DFT results

compound, space group, case, theory, atomic volume [A^3/atom], expt.
PbCd12Zn3S16, I-43m, -, r2SCANh, 24.6, -
Ba6NpO8, "Fm-3m, cubic", -, DFT-r2SCAN, 21.6, -
LaPd2As2, I4/mmm, -, DFT-r2SCAN, 19.6, -
InAlN2, "Pna2_1, orthorhombic", -, DFT-r2SCAN, 12.7, -
RaNi2Zn, Pmma, -, DFT-r2SCAN, 21.7, -
W31Ag, "Fm-3m, cubic", -, DFT-r2SCAN, 15.9, -
Cu16Mo7O28(SeO4), "I222, orthorhombic", -, r2SCANh, 14.5, -
Lu2Mn3Si5, "P4/mnc, tetragonal", -, DFT-r2SCAN, 14.8, -
silver orthothiophosphate (Ag3PS4), "Pmn2_1, orthorhombic", -, r2SCAN+rVV10, 20.8, volume 21.32 Å³/atom (diffraction)
Sc2Ti3Ge4, "P2_1/c, monoclinic", -, DFT-r2SCAN, 17.3, -
La2(CN2)3, "C2/m, monoclinic", -, DFT-r2SCAN, 15.0, -
Nb48NiSi15, "P1, triclinic", -, DFT-r2SCAN, 17.0, -
Ti7Bi, "Cmmm, orthorhombic", no spin, r2SCAN+rVV10, 17.9, -
La3NI3, I4132, -, r2SCAN+rVV10, 30.2, -
diantimony trisulfide (Sb2S3), "R-3m, rhombohedral", -, HSE06+D3, 23.0, "Sb2S3 (Pnma): volume 24.22 Å³/atom (128 K, diffraction)"
HfCoGe, "Pnma, orthorhombic", -, DFT-r2SCAN, 15.1, -
CaCd3Se4, "P-43m, cubic", -, r2SCAN+rVV10, 29.9, -
NbV5C3, "C2/m, monoclinic", -, r2SCAN+rVV10, 11.6, -
In7CrSi4F24, P-43m, -, PBE0, 17.2, -
NiGeO2, "P2_1, monoclinic", -, r2SCAN+U, 15.5, -
Y4Si3, "I-43d, cubic", -, revTPSS, 23.8, -
Ti48PS24, "P2/m, monoclinic", no spin, DFT-r2SCAN, 14.7, -
LiIr2Zn4, "I4/mmm, tetragonal", -, DFT-r2SCAN, 14.8, -
Rb4BiSb(IO3)10, "C2, monoclinic", -, r2SCANh, 17.6, -
Fe6CoSi, P4/mmm, -, DFT-r2SCAN, 11.4, -
As2P2S7, "P2_1/c, monoclinic", -, r2SCAN+rVV10, 24.8, volume 25.00 Å³/atom (diffraction)
ZnFeRhO4, "Imma, orthorhombic", -, DFT-HSE06, 10.8, -
Bi2Au4O5, "Pnna, orthorhombic", -, B3LYP, 18.8, -
Cu2ZnSiTe2S2, "C2, monoclinic", -, r2SCAN+rVV10, 21.6, -
Ti3Co2Ga3, "P-4m2, tetragonal", -, DFT-r2SCAN, 14.1, -
CuPdAsSe2, "P2_1/c, monoclinic", -, DFT-r2SCAN, 22.0, -
Sr16SbSi7O32, "P1, triclinic", -, r2SCAN0, 14.1, -